Simulation summary

We ran GGA-PBEsol on GaN$_2$Sc in P3m1 and found that its density ρ is 4.633 g/cm^3, its average nearest-neighbor distance is 1.984 Å, its cell length a is 3.359 Å, its unit-cell edge length c is 5.235 Å and its shortest interatomic distance involving Ga is 1.943 Å.

We ran GGA-PBE on In$_3$Na$_5$O$_4$ in Cmmm and found that its density ρ is 4.073 g/cm^3, its average nearest-neighbor distance is 2.283 Å, its cell length a is 6.845 Å, its b-axis lattice constant is 9.022 Å, its unit-cell edge length c is 6.911 Å and its mean distance between the sodium site and the 2 closest atoms is 2.417 Å.

We ran GGA-PBE on In3Au3GaSb in R3m and found that its density ρ is 9.793 g/cm^3, its average nearest-neighbor distance is 2.840 Å, its cell length a is 4.303 Å, its unit-cell edge length c is 35.75 Å and its first-shell ⟨d⟩ at the In site is 3.472 Å.

We ran GGA-PBE on AuBS$_2$ in I-42d and found that its density ρ is 6.954 g/cm^3, its average nearest-neighbor distance is 2.101 Å, its cell length a is 5.367 Å and its unit-cell edge length c is 9.015 Å.

We ran GGA-PBE on rutile tungsten(IV) oxide and found that its density ρ is 10.56 g/cm^3, its average nearest-neighbor distance is 1.985 Å, its cell length a is 5.008 Å, its unit-cell edge length c is 2.706 Å and its mean distance between the tungsten site and the 6 closest atoms is 2.037 Å. In the lab, WO2 (P21/c) shows a density of 10.8 g/cm³.

We ran PBE+D3(BJ) on niobium(IV) sulfide in P-3m1 and found that its density ρ is 4.779 g/cm^3, its average nearest-neighbor distance is 2.467 Å, its cell length a is 3.318 Å, its unit-cell edge length c is 5.723 Å and its mean distance between the niobium site and the 6 closest atoms is 2.467 Å. In experiments on NbS2 (P-3m1), a = 3.42, c = 5.938 Å (film, 293 K, synchrotron powder XRD). In experiments on NbS2 (rhombohedral, R3m), the density is 4.4 g/cm³ (298 K).

We ran GGA-PBE on Y3PbC in Pm-3m and found that its density ρ is 6.788 g/cm^3, its average nearest-neighbor distance is 2.662 Å, its cell length a is 4.917 Å and its mean distance between the yttrium site and the 2 closest atoms is 2.458 Å.

We ran GGA-PBE on NbSe$_4$V in Pmma and found that its density ρ is 3.408 g/cm^3, its average nearest-neighbor distance is 2.416 Å, its cell length a is 7.925 Å, its b-axis lattice constant is 5.064 Å, its unit-cell edge length c is 11.16 Å and its first-shell ⟨d⟩ at the Se site is 2.480 Å.